Calculated properties

Ni₃Li₅N₃ (P6̄2m) by r²SCAN → bulk modulus 83 GPa
LiVAs (P4/nmm) by GGA-PBEsol → bulk modulus 70 GPa
cuspidine-type Ga₂Gd₄O₉ by r²SCAN → bulk modulus 117 GPa
Mo2BC (Cmcm) by r²SCAN → bulk modulus 333 GPa
Ag₄Pt₇ (C2/m) by r²SCAN → bulk modulus 189 GPa
In2Bi (P63/mmc) by r²SCAN+rVV10 → bulk modulus 45 GPa
BiPd (P2₁/c) by GGA-PBEsol → bulk modulus 108 GPa
Ba3Pb2(BO3)3Cl (C2221) by r²SCAN+rVV10 → bulk modulus 60 GPa
perovskite yttrium chromite by r²SCAN+U → bulk modulus 207 GPa [observed: bulk modulus 208.4 GPa (synchrotron powder diffraction to 60 GPa)]
NiMoB₂ (Pnma) by r²SCAN → bulk modulus 277 GPa
In₅Te (P1̄) by r²SCAN+rVV10 → bulk modulus 42 GPa
Al₂YGe₂ (P3̄m1) by r²SCAN → bulk modulus 78 GPa